DFT results

TiFeO3 in Amm2 | HSE06 hybrid DFT | net spin moment: 0.80 μ_B/atom
TiW2Mo2C5 in P3m1 | HSE06 hybrid DFT | net spin moment: 0.05 μ_B/atom
hcp nickel in P6$_3$/mmc, +4.5% [1$\bar{1}$00]/[11$\bar{2}$0] shear strain | HSE12 | net spin moment: 0.97 μ_B/atom [experiment: unstrained Ni (fcc, Fm-3m): saturation moment per atom = 0.61 μB (0 K)]
PdNi5 in P-6m2 | revTPSS | net spin moment: 0.61 μ_B/atom
CaCo3B in Pm-3m | HSE06 hybrid DFT | net spin moment: 1.14 μ_B/atom
CuAu-type PtNi | v2-sregTM | net spin moment: 0.58 μ_B/atom [experiment: Ni0.5Pt0.5 (alloy, Fm-3m): saturation moment per atom = 0.22 μB (average moment per atom)]
Ni$_5$Fe in P4/mmm | r2SCAN-L | net spin moment: 0.98 μ_B/atom
Pb$_2$FeLiO$_6$ in R3 | r2SCAN+rVV10 | net spin moment: 0.13 μ_B/atom
HfCrAs$_2$ in P$\bar{3}$m1, +1% (0001) biaxial strain | r2SCAN+SOC | net spin moment: 0.00 μ_B/atom
Cr3Si in Fm-3m, -1.6% uniaxial strain along [001] | DFT (PBEsol) | net spin moment: 0.21 μ_B/atom
MnMgTeO$_6$ in P312 | LDA+U (remark: not the ground state) | net spin moment: 0.33 μ_B/atom
Sr2LaFeRu2O9 in P-3m1 | r2SCAN meta-GGA | net spin moment: 0.60 μ_B/atom
PtMn$_2$B$_2$ in Cmmm | mBEEF | net spin moment: 1.39 μ_B/atom
NiCo$_2$Ti in Cmmm | r2SCAN meta-GGA (remark: doubtful) | net spin moment: 0.46 μ_B/atom
Ga$_4$Mn in Im$\bar{3}$m, under 2 GPa | r2SCAN meta-GGA | net spin moment: 0.00 μ_B/atom
Co7Al in Fm-3m, -0.75% uniaxial strain along [001] | DFT-LDA | net spin moment: 1.16 μ_B/atom